Calculated properties

Compound & Symmetry & Case & Functional & Computed electronic band gap [eV] & experiment \\
\hline
GaAlO3 & R-3c & - & DFT (PBE) & 2.9 & GaAlO3 (alloy, R-3c): band gap 6.45 eV (film, XPS energy-loss onset) \\
AgIn & P$\bar{6}$m2, #187 & under biaxial strain of +1% in the (11$\bar{2}$0) plane & LDA (VWN) & 0.0 & - \\